## FeVS2Se2 (P-6m2, no. 187)
rVV10 results
magnetic moment: 0.4 Bohr magnetons per atom

## BaFe2ZrO6 (P4/mmm, no. 123)
revTPSS results
magnetic moment: 0.5 Bohr magnetons per atom

## Ca2SnVO6 (P4/mmm, no. 123)
PBEsol results
remark: doubtful
magnetic moment: 0.1 Bohr magnetons per atom

## MoVS2Se2 (P3m1, no. 156)
PBE+D3(BJ) results
magnetic moment: 0.1 Bohr magnetons per atom

## FeNi2 (I4/mmm, no. 139), +2.4% biaxial strain in the (001) plane
LDA results
magnetic moment: 1.3 Bohr magnetons per atom
measured: unstrained FeNi2 (alloy, Fm-3m): saturation moment per atom 1.444 μB (2 K, SQUID)

## InMnO3 (P63/mmc, no. 194), -2.4% biaxial strain in the (0001) plane, other dimensions held
HSE06 results
remark: not the ground state
magnetic moment: 0.8 Bohr magnetons per atom

## GdS (Fm-3m), +3% biaxial strain in the (11-20) plane
r2SCAN results
magnetic moment: 0.0 Bohr magnetons per atom

## MnFePtNi (Pmmm)
SCAN results
magnetic moment: 2.0 Bohr magnetons per atom

## CuCrAsI (R3m, no. 160), +3% biaxial strain in the (0001) plane
PBE results
magnetic moment: 0.8 Bohr magnetons per atom

## Li2VO3 (Cc, no. 9), spins ferromagnetic
r²SCANh results
magnetic moment: 0.2 Bohr magnetons per atom

## rhombohedral Th2Co17, -1.5% uniaxial strain along [11-20]
PBEsol results
magnetic moment: 1.2 Bohr magnetons per atom
measured: unstrained Th2Co17 (Th2Zn17 type, R-3m): saturation moment per atom 1.27 μB (0 K)

## manganotapiolite (MnTa2O6)
PBE+U results
magnetic moment: 0.6 Bohr magnetons per atom

## CrMoN2 (P3m1, no. 156), on the lattice of WMoN2
PBE results
magnetic moment: 0.5 Bohr magnetons per atom

## MoVTe4 (P-6m2), +1.5% biaxial strain in the (0001) plane
PBEsol results
magnetic moment: 0.1 Bohr magnetons per atom

## RhCo (Pm-3m)
PBE results
magnetic moment: 1.6 Bohr magnetons per atom

## Ca2CrP2O9 (P21/m, no. 11)
PBE+U results
magnetic moment: 0.1 Bohr magnetons per atom

## MnFe2PtGe2 (P3m1, no. 156), on the lattice of MnFe2NiGe2
PBE results
magnetic moment: 0.9 Bohr magnetons per atom

## CoSn (Pm-3m, no. 221)
PBEsol results
magnetic moment: 0.3 Bohr magnetons per atom

## TaNb5Co10C4 (P4/m)
PBE results
magnetic moment: 0.4 Bohr magnetons per atom

## CuFe7C2 (P4/mmm, no. 123)
PBEsol results
magnetic moment: 1.3 Bohr magnetons per atom

## CoAl (R-3m)
PBE results
magnetic moment: 0.3 Bohr magnetons per atom

## VNi3N (Pm-3m, no. 221)
LAK results
magnetic moment: 0.5 Bohr magnetons per atom

## CrBiMoSb3 (Pm, no. 6), -1.2% uniaxial strain along [100]
PBEsol results
magnetic moment: 0.5 Bohr magnetons per atom

## CoF3 (R-3c), +5.4% shear strain between [11-20] and [0001]
PBE results
remark: doubtful
magnetic moment: 0.5 Bohr magnetons per atom